First-principles data

ordered Au2Sn0.5Si0.5S3 [#8]
functional: evGW0@r2SCAN
computed smallest direct gap: 2.351 eV

CaInGaTe2S2 [#1]
functional: DFT (r2SCAN)
computed smallest direct gap: 2.486 eV

Rb2ScGaBr6 [#148]
functional: hybrid DFT (HSE06)
computed smallest direct gap: 3.716 eV

ordered In0.25Al0.75Sb [#160], at the lattice parameters of GaAl3Sb4
functional: DFT-PBEsol
computed smallest direct gap: 0.907 eV

MgAl2SeS2Te [#1]
functional: DFT-PBEsol
computed smallest direct gap: 2.348 eV

Hf2N2S [#139]
functional: LC-ωPBE
computed smallest direct gap: 7.724 eV

CaHN [#107], at the lattice parameters of SrHN
functional: optB88-vdW
computed smallest direct gap: 1.515 eV

InB4NAs4 [R3m], +2.4% biaxial strain in the (10-10) plane, other dimensions held
functional: hybrid DFT (HSE06)
computed smallest direct gap: 0.671 eV
energy relative to the unstrained cell: 17.37 meV/atom
mean in-plane stress, positive in tension: 7.794 GPa

Ca3CdO4 [#47], biaxially strained by -1.5% in the (001) plane, cell otherwise fixed
functional: DD-r2SCANH
computed smallest direct gap: 5.598 eV

GaAl2P3 [#44], uniaxial strain ∥ [100]: -2%
functional: B3LYP
computed smallest direct gap: 3.129 eV

LiScCl4 [#10]
functional: TASK
computed smallest direct gap: 4.142 eV

ordered Sc0.75In0.25N [#139], under an applied pressure of 6 GPa
functional: GLLB-SC
computed smallest direct gap: 2.154 eV

BaAg2SiS2Te2 [#5], (001)-plane biaxial strain: +1.6%
functional: hybrid DFT (HSE06)
computed smallest direct gap: 1.753 eV
energy relative to the unstrained cell: 1.749 meV/atom
mean in-plane stress, positive in tension: 0.616 GPa

MgGeN2 (magnesium germanium nitride) [#122], under an applied pressure of 6 GPa
functional: hybrid DFT (HSE06)
computed smallest direct gap: 4.236 eV
measured: MgGeN2 (Pna21): band gap = 4.28 eV (film, optical transmittance)

Cd2PCl2 [#12]
functional: DD-RSH-CAM+SOC
computed smallest direct gap: 3.758 eV

InSbO3 [#160], under an applied pressure of 6 GPa
functional: DD-PBE0
computed smallest direct gap: 5.510 eV

ordered Ge0.125Si0.875 [#121], biaxially strained by +3% in the (001) plane, cell otherwise fixed
functional: HLE17
computed smallest direct gap: 1.488 eV

monoclinic zirconium oxide, under an applied pressure of 15 GPa
functional: DFT (r2SCAN)
computed smallest direct gap: 4.818 eV
measured: ZrO2 (monoclinic, P21/c) at ambient pressure: smallest direct gap = 5.3 eV (electron energy loss spectroscopy)

Ruddlesden-Popper K3Zn2F7, (100)-plane biaxial strain: +1.6%
functional: SCAN+rVV10
computed smallest direct gap: 6.078 eV

YWN3 [R3c], -1% uniaxial strain along [11-20]
functional: DD-PBE0+SOC
computed smallest direct gap: 2.052 eV

Ba2ZnO3 [Cmc21]
functional: PBE0
computed smallest direct gap: 4.144 eV

InBiO4 [#65], (001)-plane biaxial strain: +0.75%
functional: HISS
computed smallest direct gap: 2.126 eV
energy relative to the unstrained cell: 1.235 meV/atom
mean in-plane stress, positive in tension: 2.025 GPa

La2CuAsS5 [Ima2]
functional: DFT (r2SCAN)
computed smallest direct gap: 1.669 eV

beta-ethanedioic acid, under an applied pressure of 1 GPa
functional: GW (G0W0 from HSE06)
computed smallest direct gap: 7.508 eV